First-principles data

formula & symmetry & system & theory & remark & result & experiment \\
\hline
VMoN2 & Pmm2 & - & MS-PBEl & - & density of states N(E) averaged over approximately E$_{F}$ ± 0.2 eV 0.477 states/eV per atom; Fermi velocity averaged over the Fermi surface 3.977 10⁵ m/s & - \\
cubic titanium disulphide & - & (110)-plane biaxial strain: +1% & PET-OMAD-S+D3(BJ) (machine-learned potential) & - & strain energy per atom 1.261 meV/atom; mean in-plane normal stress in the tension-positive convention 1.145 GPa & - \\
γ-manganous sulfide & P6$_{3}$mc, hexagonal & - & PET-OMat-S (machine-learned potential) & not the ground state & cell volume per atom 22.6 Å^3/atom & MnS (F-43m): volume 21.95 Å³/atom (diffraction) \\
Cu1 Ir1 O6 Sr3 & C2/c, monoclinic & - & PET-OMat-S (machine-learned potential) & - & cell volume per atom 14.2 Å^3/atom & volume 13.74 Å³/atom (diffraction) \\